Calculated properties

| Crystal | Symmetry | Case | measured | Method | Remark | Result |
|---|---|---|---|---|---|---|
| monoclinic Mo<sub>3</sub>Ti<sub>4</sub>N<sub>7</sub> | C2/m | - | - | DFT-PBEsol | - | density 7.173 g/cm³; mean distance to the nearest neighbour 2.076 Å; lattice constant a 10.01 Å; lattice constant b 2.950 Å; lattice constant c 9.078 Å; β of the conventional cell 94.07 ° |
| hexagonal WP | P-6m2 | - | - | DFT-PBEsol | - | density of states within about 0.2 eV of the Fermi level 0.380 states/eV per atom; mean Fermi velocity 6.846 10⁵ m/s; Drude plasma energy (mean over directions) 6.009 eV; Drude plasma energy (in the basal plane) 5.638 eV; Drude plasma energy (along c) 6.690 eV; resistivity times mean free path, ρλ (mean over directions) 10.31 10⁻¹⁶ Ω m² |
| Zr2N2O | P1 | -3% uniaxial strain along [001] | - | DFT-PBEsol | doubtful | hole mass (harmonic mean over directions) 0.895 m_e |
| TiMoN2 | R-3m | - | - | SevenNet-l3i5 (machine-learned potential) | without LO-TO splitting | highest zone-center phonon 468 cm-1 |
| rhombohedral LuInGa<sub>2</sub>O<sub>6</sub> | R3 | - | - | DFT-PBEsol | - | computed smallest direct gap 2.108 eV |
| orthorhombic Rb<sub>2</sub>PdTe<sub>2</sub> | Immm | +3% biaxial (001) strain at constant perpendicular cell length | - | DFT-PBE | - | energy relative to the unstrained cell 11.30 meV/atom; mean in-plane stress, positive in tension 1.523 GPa |
| orthorhombic ordered TiSi<sub>0.75</sub>Ge<sub>0.25</sub> | Cmmm | - | - | DFT (LDA) | - | volume 14 Å³/atom |
| rhombohedral NiCoSi<sub>4</sub> | R-3m | pressure: 16 GPa | - | DFT-PBEsol | - | density of states within about 0.4 eV of the Fermi level 0.168 states/eV per atom |
| hexagonal Ni<sub>2</sub>Ga<sub>2</sub>O<sub>5</sub> | P6<sub>3</sub>/mmc | - | - | PBE+U | - | largest spin moment on one atom 1.700 μB |
| monoclinic CuC<sub>5</sub>N<sub>3</sub>H<sub>4</sub>S | P2<sub>1</sub> | +1% biaxial (001) strain at constant perpendicular cell length | - | PBE+D3(BJ) | - | mean distance to the nearest neighbour 1.235 Å; shortest distance from Cu to its first shell of neighbours 1.888 Å; longest distance from Cu to its first shell of neighbours 1.993 Å |
| Y2CoTiO6 | Fm-3m | on the lattice of La2CoTiO6 | - | DFT (r2SCAN) | - | density of states at the Fermi level 0.436 states/eV per atom; spin polarisation near the Fermi level -100 %; largest spin moment on one atom 2.548 μB |
| rhombohedral ZnSnO<sub>3</sub> | R32 | - | - | LDA+U | - | volume 11 Å³/atom |
| hexagonal WTi<sub>2</sub>NbS<sub>8</sub> | P-6m2 | - | - | PBE+D3(BJ) | - | computed band gap 0.0 eV |
| rhombohedral Ba<sub>3</sub>Mn<sub>2</sub>O<sub>6</sub> | R-3c | - | - | DFT (r2SCAN) | - | largest spin moment on one atom 4.430 μB |
| CoNiAl2 | Pmn21 | - | - | PET-OMat-S (machine-learned potential) | without LO-TO splitting | highest zone-center phonon 379 cm-1 |
| trigonal CaTiMoO<sub>6</sub> | P312 | - | - | LAK | doubtful | hole mass (harmonic mean over directions) 2.066 m_e |
| 8H-ZnS | - | biaxial ε<sub>∥</sub> = -1.5%, (0001) plane | unstrained ZnS (ZnS type): electronic permittivity = 5.07; unstrained ZnS (wurtzite, P63mc): size of the birefringence = 0.004 (single crystal, at 1400 nm); unstrained ZnS (β, F-43m): refractive index = 2.3 (300 K) | DFT-PBEsol | - | lowest optical phonon at the zone centre (negative if imaginary) 27.86 cm⁻¹; mean electronic relative permittivity 6.054; long-wavelength refractive index (mean over directions) 2.461; birefringence (extraordinary less ordinary index) 0.035 |
| hexagonal CaCdPb | P-62m | ε_[1-100] = +2%, uniaxial | - | LAK | - | density of states within about 0.2 eV of the Fermi level 0.142 states/eV per atom |
| cubic PbTiO3 | Pm-3m | at 6 GPa | PbTiO3 (tetragonal perovskite, P4mm) at ambient pressure: highest zone-centre phonon = 626.8 cm⁻¹ (ceramic, 300 K, unpolarised Raman) | DFT-PBE | without LO-TO splitting | highest zone-center phonon 494 cm-1 |
| ZrSn<sub>2</sub>SSe<sub>5</sub> | - | 2D form | - | DFT-PBEsol | - | computed smallest direct gap 0.653 eV |
| hexagonal CaAgAs | P6<sub>3</sub>/mmc | ε_[11-20] = +1%, uniaxial | - | SevenNet-l3i5 (machine-learned potential) | - | energy relative to the unstrained cell 0.492 meV/atom; uniaxial stress, positive in tension 0.695 GPa |
| rhombohedral SnGePb<sub>3</sub> | R3m | - | - | PET-OMat-S (machine-learned potential) | without LO-TO splitting | highest zone-center phonon 183 cm-1 |
| LiGaSe2 | Ima2 | - | - | PBEsol+D3(BJ) | doubtful: it includes the strain energy of another functional's geometry | energy relative to the R3m order -38.72 meV/atom |
| cubic TiMoCu | F-43m | fixed TiMoAl cell | - | WC | - | density of states within about 0.2 eV of the Fermi level 1.119 states/eV per atom; mean Fermi velocity 1.765 10⁵ m/s; spin polarisation near the Fermi level -31.61 %; largest spin moment on one atom 1.165 μB |